Relaxed structures from a DFT study of Nb on As's site in As2Se3 (P21/c)

They can include metastable forms and reference structures, such as a clean host or a free molecule. Learned potentials proposed many of the starting structures, and made any amorphous part.

A periodic cell (As23NbSe36, charge -1, atomic moments summing to 2.1 μB), relaxed in DD-RSH-CAM with forces of up to 0.11 eV/Å left:
60
Lattice="0 9.9959 0 0.1042 0 12.0943 12.9675 0 0.0064" pbc="T T T"
As 3.764 6.743 0.228
As 8.162 6.787 0.224
As 12.43 6.771 0.209
Se 0.134 8.827 1.174
Se 4.44 8.798 1.196
Se 8.747 8.869 1.187
Se 6.183 2.073 1.437
Se 10.573 2.164 1.407
Se 1.905 2.125 1.474
Se 2.237 6.007 1.932
Se 6.647 5.994 1.926
Se 10.918 6.082 1.955
As 10.383 8.243 2.829
As 1.638 8.125 2.89
As 5.996 8.085 2.868
As 9.194 3.204 3.104
As 0.404 2.958 3.217
As 4.823 3.064 3.175
Se 12.739 0.861 4.109
Se 4.233 0.971 4.146
Se 8.783 1.042 4.183
Se 0.251 7.145 4.612
Se 4.655 7.073 4.605
Se 9.049 7.426 4.652
Se 2 3.758 4.834
Se 6.438 3.776 4.817
Se 10.603 3.874 4.844
As 2.678 1.744 5.842
As 7.106 1.731 5.799
Nb 10.898 1.53 5.863
As 6.016 8.225 6.247
As 1.662 8.261 6.246
As 10.367 8.587 6.317
Se 2.315 6.19 7.222
Se 6.708 6.192 7.248
Se 11.031 6.359 7.195
Se 12.667 2.647 7.444
Se 8.602 2.789 7.393
Se 4.076 2.892 7.464
Se 0.255 9.035 8.027
Se 4.499 8.981 7.952
Se 8.77 9.099 8.009
As 3.87 6.883 8.9
As 8.27 6.926 8.908
As 12.541 6.904 8.922
As 2.733 1.935 9.225
As 7.147 1.881 9.196
As 11.415 1.873 9.254
Se 6.518 3.995 10.129
Se 10.785 4.014 10.147
Se 2.209 4.035 10.216
Se 2.537 7.89 10.648
Se 6.872 7.862 10.651
Se 11.187 7.921 10.658
Se 4.348 1.175 10.84
Se 8.61 1.205 10.931
Se 13.01 1.207 10.942
As 4.983 3.216 11.843
As 0.667 3.256 11.911
As 9.289 3.283 11.874
